Computed values

Task: estimate the DFT-PBEsol result for tetragonal BaHgF₄ (#123).
Answer: index of refraction at 193 nm 1.491, isotropically averaged refractive index n(λ → ∞) 1.736 and birefringence n∥ − n⊥ relative to the optic axis -0.030

Task: estimate the MACE-MPA-0 (machine-learned potential) result for tetragonal BaCo₂B₂ (#139).
Answer: B0 77 GPa

Task: estimate the optB86b-vdW result for monoclinic Ag₂TiCrS₄ (#10) (remark: doubtful: it includes the strain energy of another functional's geometry).
Answer: E_f -0.78 eV/atom

Task: estimate the r2SCAN+rVV10 result for trigonal selenium (+1.6% isotropic strain within the (112̄0) plane).
Answer: volume 27.2 Å^3/atom
Experimentally, unstrained Se (P3121) has a volume of 26.10 Å³/atom (diffraction).

Q: What does PET-OMat-S (machine-learned potential) give for orthorhombic LuCoZn (#74)?
A: The G_VRH is 40.83 GPa, the Hill Young's modulus EH is 108.1 GPa, the Poisson's ratio (Voigt–Reuss–Hill average) is 0.324, the longitudinal wave velocity of the polycrystalline aggregate is 3.905 km/s, the shear sound speed (polycrystalline) is 1.993 km/s and the elastic Debye temperature θD is 263.2 K.

Task: estimate the PET-OMat-S (machine-learned potential) result for Sc3GaSi2 (Immm).
Answer: highest zone-center phonon frequency of the computed cell 319.3 cm⁻¹

Task: estimate the MACE-MPA-0 (machine-learned potential) result for WMo3Ru4 (P-6m2).
Answer: volume 14.9 Å^3/atom

Task: estimate the DFT (LDA) result for Al5Sb3O3 (Pmm2).
Answer: electronic density of states near the Fermi level (within about 0.4 eV) 0.139 states/eV per atom